Computed values

Q: What does r2SCAN+rVV10 give for tetragonal HfZrO4 (hafnium zirconium oxide) [P-4m2] (+2% biaxial strain parallel to (001))?
A: The computed electronic band gap is 4.40 eV.

Task: estimate the DFT-PBE result for monoclinic Ti3TaO8 (titanium tantalum oxide) [P2/m] (remark: doubtful).
Answer: density of states N(E) averaged over approximately E_F ± 0.4 eV 0.358 states/eV per atom and spin polarization around the Fermi energy 43.92 %

Q: What does vdW-DF-C09 give for Zr6FeTe2 [P-62m] (-3% biaxial strain in the (0001) plane)?
A: The density of states N(E) averaged over approximately E_F ± 0.2 eV is 1.051 states/eV per atom.

Q: What does DFT-PBE give for orthorhombic intermetallic WMoAl4 [F222]?
A: The ΔE_f is -0.14 eV atom⁻¹.

Task: estimate the DFT-PBEsol result for orthorhombic GaAlO3 (gallium aluminum oxide) [Pmn2_1] (+1% equibiaxial strain in (001), other strain components zero).
Answer: computed lowest direct bandgap 2.465 eV
As measured, GaAlO3 (alloy, R-3c) has a band gap of 6.45 eV (film, XPS energy-loss onset).

Task: estimate the MACE-MPA-0 (machine-learned potential) result for tausonite (SrTiO3) (+1.5% strain applied along the [111] axis).
Answer: average volume per atom 12.4 Å3/atom
In the lab, unstrained SrTiO3 (Pm-3m) shows a volume of 11.85 Å³/atom (diffraction).

Task: estimate the DFT-r2SCAN result for B2 LaMg.
Answer: average volume per atom 31.5 Å3/atom
In experiments on it, the volume is 31.17 Å³/atom (diffraction).

Task: estimate the PBE+D3(BJ) result for Mg2CaHgO4 [R3m] (at 5 GPa).
Answer: effective mass of electrons 0.38 m_0